When Cs₃Li₂I₅ (Imm2) is calculated with DFT-PBEsol (remark: without LO-TO splitting), the ω_max(Γ) is 316 1/cm.

We ran SevenNet-l3i5 (machine-learned potential) on VFeCoGe (F4̄3m) and found that its formation energy per atom is -0.3 eV per atom.

We ran r2SCAN+D3(BJ) on BaV₂As₂O₁₁ (R3̄m) and found that its electron effective mass m* is 0.78 mₑ.

We ran HSE12 on NaPtPS4 (I4/mcm) and found that its orientationally averaged effective hole mass (harmonic average) is 1.348 mₑ.

When BaCa₂PBi (P4mm) is calculated with DFT-PBEsol (remark: doubtful), the static dielectric constant ε0 is 15.

When SrO3 (Aea2) (+1.5% shear strain between [100] and [010]) is calculated with DFT-r2SCAN, the lowest ω_opt(Γ) (< 0 if imaginary) is 63.06 1/cm, the one-third of the trace of the high-frequency dielectric tensor is 2.857 and the long-wavelength index of refraction (isotropic average) is 1.690.

When Cd₂SeTe (R3̄m) is calculated with DFT-HSE06, the V/N is 25 Å³ per atom.

We ran r2SCAN+D3(BJ) on HfZrSnS6 (R3) (at 1 GPa) and found that its computed direct band gap is 1.318 eV.

We ran DFT-HSE06 on Li₃SbSe₂Te₂ (Cmm2) and found that its V/N is 36 Å³ per atom.

When In₃Li (Pm3̄m) is calculated with TM (remark: doubtful: the k-mesh, or the interpolation on it, may be too coarse), the density of states within about 0.2 eV of the Fermi energy is 0.408 states/eV per atom and the average vF is 11.37 10⁵ m/s.

When AlB2-type YB₂ is calculated with MS-B86bl, the density of states within about 0.4 eV of the Fermi energy is 0.311 states/eV per atom.

We ran DFT-PBEsol on CaCu2P (I-4m2) and found that its formation energy per atom is -0.4 eV per atom.

We ran HSE06+D3 on α-As2Te3 (C2/m) (+2% biaxial strain in the (001) plane) and found that its length of lattice vector a is 14.75 Å, its unit cell dimension b is 4.072 Å, its cell parameter along the c axis is 9.791 Å, its mass density is 6.049 g/cm3, its average nearest-neighbor distance ⟨dNN⟩ is 2.684 Å and its shortest Te–X distance (X in the first shell) is 2.623 Å. When As2Te3 (C2/m) is measured, a = 14.4 Å (300 K, on the paper's own axes). When unstrained As2Te3 (monoclinic, C2/m) is measured, the density is 6 g/cm³ (single crystal, 293 K).

We ran DFT-r2SCAN on Pb₃Sn₂SeTe₄ (R3̄m) (under biaxial strain of -0.8% in the (112̄0) plane) (remark: without LO-TO splitting) and found that its ω_max(Γ) is 138 1/cm.

We ran DFT-PBEsol on YRuPO (P4/nmm) and found that its formation energy per atom is -2.1 eV per atom.

When SrMgCu₂As₂ (P3̄m1) is calculated with DFT-HSE06, the electron effective mass m* is 0.41 mₑ.

We ran SevenNet-0 (machine-learned potential) on CdAlSiN₃ (P2₁) (+3% (100) biaxial strain, out-of-plane dimension fixed) (remark: without LO-TO splitting) and found that its ω_max(Γ) is 788 1/cm.

When Hf3Al2B4 (R32) (+0.8% uniaxial strain along [1-100]) is calculated with BEEF-vdW, the V/N is 13 Å³ per atom.

We ran DFT-PBEsol on Ti3Mo3Ge2Si (P-62m) and found that its elastic stiffness c33 is 275.2 GPa, its elastic stiffness c44 is 85.46 GPa, its Poisson's ratio (Hill) is 0.312, its longitudinal sound speed in the polycrystalline material is 6.334 km/s, its transverse acoustic velocity vT in polycrystalline form is 3.314 km/s and its elastic Debye temperature θD is 446.4 K.

We ran DFT-PBEsol on Cd5SnS4Se2 (P-3m1) and found that its V/N is 21 Å³ per atom.

When AcAg₂BS₄ (I222) (-1.2% uniaxial deformation along [100]) is calculated with DFT-PBEsol, the E(ε) − E(0) is 0.584 meV atom⁻¹ and the applied uniaxial stress (σ > 0 for tension) is -0.822 GPa.

We ran PET-MAD-S 1.6 (machine-learned potential) on TiZr₂Al (I4/mmm) and found that its isotropic shear modulus μ (Hill approximation) is 44.88 GPa, its Hill-averaged Young's modulus is 115.9 GPa, its elastic stiffness c11 is 135.7 GPa, its elastic stiffness c12 is 79.54 GPa, its elastic stiffness c13 is 70.28 GPa and its elastic stiffness c33 is 125.0 GPa.

When ZnSiAs₂ (R3m) is calculated with DFT-PBEsol, the density of states within about 0.2 eV of the Fermi energy is 0.150 states/eV per atom, the Drude plasma frequency for light polarized along c is 1.382 eV, the (ρλ)_avg over directions is 60.82 10⁻¹⁶ Ω m², the ρλ perpendicular to the c-axis is 50.50 10⁻¹⁶ Ω m², the ρλ product along [001] is 102.9 10⁻¹⁶ Ω m² and the average vF is 4.424 10⁵ m/s.

When Sn₂Pb₃Si₃ (Amm2) is calculated with DFT-PBEsol, the density of states within about 0.4 eV of the Fermi energy is 0.237 states/eV per atom and the highest Γ-point phonon frequency of the simulation cell is 365.3 1/cm.

When chalcostibite-type CuSbSe₂ is calculated with vdW-DF2 (remark: doubtful: it includes the strain energy of another functional's geometry), the formation energy per atom is -0.2 eV per atom. In the lab, it shows a formation enthalpy of -98.5 kJ/mol (298 K, EMF).

When Zn2SbTe (P-6m2) is calculated with DFT-PBEsol (remark: without LO-TO splitting), the ω_max(Γ) is 133 1/cm.

We ran DFT (LDA) on NaLa₂C₃O₉F (P6̄m2) and found that its formation energy per atom is -2.7 eV per atom.

We ran DFT-HSE06 on w-BN (P63mc) (+0.5% biaxial strain in the (11-20) plane) and found that its computed direct band gap is 9.888 eV. In experiments on BN (hexagonal (h-BN), P63/mmc), the smallest direct gap is 6.45 eV (film, doped, 300 K, photocurrent excitation spectroscopy).

We ran DFT-PBEsol on LaCo2PtAl2 (Cccm) (remark: doubtful: the cell and its end members may not have kept one structure) and found that its formation energy referenced to the P6/mmm phases of LaPt₃Al₂ and LaCo₃Al₂ is -27.54 meV atom⁻¹.

We ran DFT-HSE06 on Li2Al2Se3Te (C2) and found that its computed bandgap is 3.5 eV.

We ran DFT (LDA) on Cu4PtAl5 (P4/mmm) and found that its density of states within about 0.2 eV of the Fermi energy is 0.247 states/eV per atom.

When YCu₃P (I4mm) is calculated with DFT-PBEsol, the mass density is 6.948 g/cm3, the average nearest-neighbor distance ⟨dNN⟩ is 2.408 Å, the length of lattice vector a is 3.839 Å, the cell parameter along the c axis is 10.07 Å and the average first-shell bond length around the Cu site is 2.306 Å.